Calculated properties

When 3R-AgNiO2 (R-3m) is calculated with r²SCAN+U, the largest atomic moment is 1.26 μB, the magnetisation is 0.25 T, the size of the spin polarisation at Fermi level is 100 % and the lead of parallel spins over the best other order is 22 meV per magnetic atom. Experimentally, AgNiO2 (2H hexagonal, charge-ordered sqrt3 x sqrt3 cell, P6322) has an ordered moment of 1.522 μB (for Ni, 4 K, neutron powder diffraction).